Simulation summary

We ran r2SCAN on CdHgS2 in R3m (-0.75% biaxial strain in the (10-10) plane) and found that its cell volume per atom is 25.5 Å³/atom. When Cd₈Ge in I4/mmm is calculated with r2SCAN, the cell volume per atom is 21.5 Å³/atom. When Fe₂MnPdNi₄ in P4/mmm is calculated with LDA, the cell volume per atom is 10.8 Å³/atom. When ScNi₇O₁₂ in Im3̄ is calculated with CHGNet 0.3.0 (machine-learned potential), the cell volume per atom is 9.4 Å³/atom. When TlSe-type InGaTe₂ (-3% biaxial strain in the (100) plane) is calculated with PBEsol, the cell volume per atom is 27.4 Å³/atom. When Y₂AsBi in P4/mmm is calculated with BLYP, the cell volume per atom is 29.7 Å³/atom. We ran r2SCAN on pyrite-type palladium diselenide (at 15 GPa) and found that its cell volume per atom is 17.9 Å³/atom. In experiments on PdSe2 (Pbca) at ambient pressure, the volume is 21.20 Å³/atom (diffraction). When W3Co2Al3 in P-62m (-1.2% biaxial strain in the (11-20) plane) is calculated with r2SCAN+SOC, the cell volume per atom is 14.2 Å³/atom. We ran r2SCAN+D3(BJ) on nitrogen in P6₃/mmc (+2% biaxial strain in the (0001) plane) (remark: doubtful: two programs disagree under rev-vdW-DF2) and found that its cell volume per atom is 20.7 Å³/atom. When PbRhF6 in R-3 is calculated with PBEsol, the cell volume per atom is 15.4 Å³/atom. We ran PBEsol on CaPbSn2O6 in Pmm2 and found that its cell volume per atom is 13.4 Å³/atom. We ran r2SCAN+rVV10 on Hf₂Zr₂S₇Se in P3m1 and found that its cell volume per atom is 22.9 Å³/atom.